Calculated properties

| Compound | Symmetry | Case | Theory | Remark | net spin moment [μB per atom] | experiment |
|---|---|---|---|---|---|---|
| MnRh₃Ga₂ | #10 | - | HSE | - | 0.80 | - |
| Co₄ZnGa₃(110) surface | #123 | 4.0 Å thick film | GGA-PBEsol | - | 0.53 | - |
| SnV₂S₆ | #12 | - | MGGAC | - | 0.22 | - |
| FeCo₂Ge | #225 | - | WC | - | 1.34 | saturation moment per atom 1.43 μB (L2_1) |
| Co₃Cu(112̄0) surface | #166 | 4.9 Å thick film | HSE | doubtful: the cells may be in different spin or electronic states, so their differences needn't come from the stated change | 1.52 | - |
| Mn₂Rh₃Si(010) surface | #65 | 6.3 Å thick film | HSE | - | 1.66 | - |
| Pd2NiAu | R-3m | (11-20) surface, 9.6 Å film | HISS | doubtful: the cells may be in different spin or electronic states, so their differences needn't come from the stated change | 0.45 | - |
| KH2MnPO5 | Pmn21 | (100) surface, 5.7 Å film | GGA-PBEsol | not the ground state | 0.50 | - |
| Rb2LiMnH6 | P-3m1 | - | rSCAN | - | 0.20 | - |
| CoNiZn₂(110) surface | #225 | 4.0 Å thick film | GGA-PBEsol | - | 0.25 | - |
| Ni4Zn | I4/m | (110) surface, 11.8 Å film | r²SCAN | - | 0.45 | - |
| Cd2MnNbO6 | C2 | - | r²SCAN | not the ground state | 0.40 | - |
| MnNi₃Ga₂ | #164 | - | LDA | - | 0.64 | - |
| InNiF6 | R-3 | (10-10) surface, 4.4 Å film | r²SCAN | - | 0.29 | - |
| MnAl(100) surface | #51 | 8.5 Å thick film | HSE | - | 1.74 | - |
| MnTe2 | Pa-3 | (001) surface, 12.6 Å film | BLYP | - | 0.70 | - |
| Fe₄PdNi₅(110) surface | #47 | 8.2 Å thick film | LDA | - | 1.46 | - |
| UPS(100) surface | #129 | 14.8 Å thick film | GGA-PBEsol | - | 0.68 | - |
| Co₂Al₃(101̄1) surface | #166 | 7.1 Å thick film | HSE | - | 0.62 | - |
| HfMnAu4 | P4/mmm | (101) surface, 9.6 Å film | HSE | - | 0.74 | - |
| Zr₂MnRh(110) surface | #123 | 6.8 Å thick film | HISS | - | 0.51 | - |
| Rh₄Ni₅ | - | (100) surface slab, parent-cubic {110} orientation, thickness of about 8 Å, with replacement of the outermost nickel by cobalt | HSE | - | 1.17 | - |
| Ba2TiMnSe6 | - | (10-10) film, about 12 Å thick, with S for the outermost Se | HISS | - | 0.30 | - |
| Fe₃Ge | #225 | - | r²SCAN | - | 1.69 | saturation moment per atom 1.323 μB (saturation magnetisation) |
| ScMnPt₂(100) surface | #139 | 6.1 Å thick film | r²SCAN | - | 1.11 | - |
| Na₃LiMn₂Br₄Cl₄ | #6 | - | HLE16 | - | 0.71 | - |
| WCr₂ | - | (001) surface slab, thickness ~13 Å, V replacing the outermost Cr atoms | r²SCAN | doubtful | 0.41 | - |
| Cu₈Al | - | (100) surface slab, parent-cubic {110} orientation, thickness of about 8 Å, with replacement of the outermost copper by cobalt | HSE | - | 0.65 | - |
| MnSe | P63mc | - | PBEsol+U | not the ground state | 2.50 | - |
| Fe₃PtNi₄ | #65 | - | GGA-PBEsol | - | 1.40 | - |
| Fe₂Ga₂S₅ | #164 | - | OFR2 | not the ground state | 0.86 | - |
| Ba₂MnB₂O₆(100) surface | #12 | 12.5 Å thick film | HSE | not the ground state | 0.45 | - |